Calculated properties

Sc3MnCo2 in P4/mmm / r²SCAN / Co quadrupolar coupling magnitude 7.41 MHz / highest-frequency Co NQR line 1.59 MHz
Sc3PdN in Cmcm / r²SCAN / electric field gradient Vzz at N 0.71 ×10²¹ V/m² / quadrupole asymmetry parameter for nitrogen 0.68 / N quadrupolar coupling magnitude 0.351 MHz / highest-frequency N NQR line 0.323 MHz
Sr2LuNbO6 in P21/c / r²SCAN / polaron mass for electrons 1.9 mₑ
Cs2CeAu2Se4 in C2/m, 197Au Mössbauer spectrum / r2SCAN+rVV10 / Au Mössbauer ΔEQ 2.49 mm/s / electric field gradient Vzz at Au 23.4 ×10²¹ V/m² / quadrupole asymmetry parameter for gold 0.17
Cr2FeIr in Immm / r2SCAN + spin-orbit coupling / MAE/V 4.43 MJ/m³ / MCA energy 0.49 meV per magnetic atom
wolframite-type MgMoO4 in P2/c, Co on Mg's site / r2SCAN with HSE06 band edges (remark: further charges may be stable) / classical barrier for nonradiative electron capture in the +1 charge state 0.62 eV
Sr2Cu4GeSb3 in P-4m2, tetragonal / r²SCAN / elastic constant C44 18.7 GPa
Sc3Co in Cmcm, orthorhombic / r²SCAN / n(Sc 3d) per atom summed over filled states 1.9 / band center ε_3d − EF of occupied Sc states -1.27 eV / n(Co 3d) per atom summed over filled states 7.9 / band center ε_3d − EF of occupied Co states -1.89 eV
Ca2Au6Al3 in R-3c, rhombohedral / r²SCAN / Au quadrupolar coupling magnitude 256 MHz / highest-frequency Au NQR line 136 MHz
Bi2Sb2Te3Se3 in R3m, rhombohedral, holes / HSE06 + spin-orbit coupling / peak thermoelectric power factor per relaxation time at room temperature 8.0 ×10¹⁰ W/(m K² s) / peak thermoelectric power factor per relaxation time at 600 K 18 ×10¹⁰ W/(m K² s) / peak thermoelectric power factor per relaxation time at 900 K 26 ×10¹⁰ W/(m K² s)
Y2Ni3GaGe4 in P-4m2, tetragonal / r²SCAN / G 35.1 GPa / modulus of elasticity 96.0 GPa / universal anisotropic index 0.78
ErPt3 in Pm-3m, cubic / r2SCAN0 / ΔHf -1.25 eV per atom; vs experiment: formation enthalpy -370 kJ/mol (by direct synthesis calorimetry)
α-quartz GeO2, phosphorus substitutional on germanium paired with the hydrogen interstitial / PBE0 (remark: the host may rearrange around P_Ge–H_i(0)) / trap level Et − Ev (2+/0) 4.33 eV
LaPtSn2 in Immm / r²SCAN / electric field gradient Vzz at Pt 8.61 ×10²¹ V/m² / quadrupole asymmetry parameter for platinum 0.74
SrLaY2Fe in P4/mmm, tetragonal / r²SCAN / antiferromagnetic-to-paramagnetic transition temperature 285 K / mean-field transition temperature TMF 386 K / TCW 81 K / magnon bandwidth W 203 meV / maximum magnon propagation speed 65 km/s
FeRhIrPd in P4mm, tetragonal / r²SCAN / electric field gradient Vzz at Ir 2.30 ×10²¹ V/m² / quadrupole asymmetry parameter for iridium 0.00